First-principles data

compound, symmetry, system, method, remark, result, lab value
Ag2AlGaS2Te2, "P1, triclinic", -, PBEsol, -, electron effective mass 0.12 m0, -
Cu4Ti3, "I4/mmm, tetragonal", under biaxial strain of -1% in the (001) plane, r²SCAN+D3(BJ)-ATM, -, N(E) within ~0.2 eV of E_F 0.404 states/eV per atom; degree of spin polarisation around E_F -3.88 %; highest spin moment of any atom 0.403 Bohr magnetons, "unstrained Cu4Ti3 (I4/mmm): ordered moment = 0.17 μB (single crystal, for Ti, 5 K, single-crystal neutron diffraction)"
Ag2NiS4Sn, "Fmm2, orthorhombic", -, r²SCAN, -, ΔH_f -0.34 eV/atom, -
HgMg3SeTe3, "P3m1, trigonal", -, LDA, -, calculated smallest direct gap 0.471 eV, -
Al6As5P, "C222, orthorhombic", under biaxial strain of +1.5% in the (001) plane, LDA, -, calculated smallest direct gap 1.236 eV, -
VCu3, Pm-3m, -, r²SCAN+SOC, -, N(E) within ~0.2 eV of E_F 0.508 states/eV per atom; highest spin moment of any atom 2.353 Bohr magnetons; maximum magnitude of the site-projected orbital moment 0.012 Bohr magnetons, -
Sc2SbTe, P4/mmm, -, PBEsol, -, elastic stiffness constant C13 20.03 GPa; elastic stiffness constant C33 178.7 GPa; elastic stiffness constant C44 24.61 GPa; ν_VRH 0.268; v_L (polycrystal) 4.647 km/s; S-wave velocity of the polycrystalline material 2.614 km/s, -
Ir3Al5, P2/m, -, PBEsol, -, N(E) within ~0.2 eV of E_F 0.338 states/eV per atom; polycrystalline shear modulus in the Voigt-Reuss-Hill approximation 52.40 GPa; isotropic Young's modulus in the Voigt–Reuss–Hill (VRH) scheme 138.7 GPa; ν_VRH 0.323; v_L (polycrystal) 4.609 km/s; S-wave velocity of the polycrystalline material 2.355 km/s, -
Si2Ta2TiZr, "P4mm, tetragonal", -, optB88-vdW, doubtful: it includes the strain energy of another functional's geometry, ΔE_mix vs. P4/nmm ZrTaSi and P4/nmm TiTaSi 13.57 meV/atom, -
CN2Nb3, "I4/mmm, tetragonal", -, PET-OMAD-S (machine-learned potential), -, ΔH_f -1.03 eV/atom, -
Ba2Sc2O5, P4/mmm, -, HSE06, -, V/N 15.6 Å3/atom, -
AlIn3NP3, "Cm, monoclinic", strained +2.4% in shear between [100] and [010], GFN1-xTB (tight binding), without LO-TO splitting, ω_max(Γ) 524 cm-1, -
As5GaIn6P2, "R3m, rhombohedral", -, r²SCAN, -, lowest ω_opt(Γ) (< 0 if imaginary) 27.42 cm-1, -
27R-CSi, "R3m, rhombohedral", -3% uniaxial strain parallel to [1-100], HSE06, -, mean transverse normal strain 0.470 %, -
KRbS4Sb2, "C2, monoclinic", +1.6% biaxial (001) strain at constant perpendicular cell length, PBEsol, -, calculated E_gap 1.57 eV, -
CaHgO2, "P6_3/mmc, hexagonal", -, r²SCAN, -, ΔH_f -1.92 eV/atom, -
PbPt3Si2Ti3, "Imm2, orthorhombic", -, HSE06, -, calculated smallest direct gap 1.585 eV, -
SrCa2SSe2, Immm, -, LDA, -, V/N 24.9 Å3/atom, -
GaInS3, "Cmc2_1, orthorhombic", -1% uniaxial strain parallel to [100], r²SCAN+D3(BJ)-ATM, -, V/N 22.3 Å3/atom, -
KSr2O6I, R-3, -0.75% biaxial strain in the (11-20) plane, LDA, "doubtful: the cells may differ in a second way, such as a distortion that only some of them made, so their differences needn't come from the stated change", V/N 14.8 Å3/atom, -
Ge3S2Se3Sn2, "R3m, rhombohedral", P = 0.5 GPa, HSE06, -, V/N 23.8 Å3/atom, -
ordered In0.5Al0.5P, "I-42d, tetragonal", under biaxial strain of -1.5% in the (001) plane, LAK, -, V/N 23.1 Å3/atom, -
Sc5FeSe6, P-31m, -, PET-OMat-S (machine-learned potential), not the ground state, V/N 20.5 Å3/atom, -
Ga6P3As2Sb, P3m1, -, GFN1-xTB (tight binding), -, V/N 24.0 Å3/atom, -
AlSiZn3, "P6_3mc, hexagonal", -, PET-OMat-S (machine-learned potential), doubtful: it relaxed to a cell whose proportions differ from the given one's by over 8%, ΔH_f 0.13 eV/atom, -
BaGe6Ir2Sr, "Amm2, orthorhombic", -, PBEsol, -, N(E) within ~0.2 eV of E_F 0.374 states/eV per atom, -
HfMo4Sc, "F-43m, cubic", P = 5 GPa, PBEsol, -, V/N 17.1 Å3/atom, -
Ge2LaMgRu2, "P4mm, tetragonal", -, rev-vdW-DF2, -, ΔH_f -0.51 eV/atom, -
fluorite-type In2Pt, -, -, LDA, doubtful, N(E) within ~0.4 eV of E_F 0.328 states/eV per atom, -
NaBa2AgBr6, R3, -, PET-OMat-S (machine-learned potential), -, V/N 36.5 Å3/atom, -
HfNNb2, "P4/nmm, tetragonal", under biaxial strain of +1% in the (001) plane, OFR2, -, V/N 15.0 Å3/atom, -
γ-GaSe, R3m, -, TPSSh, -, calculated smallest direct gap 1.710 eV, band gap = 2.1 eV (Photoluminescence)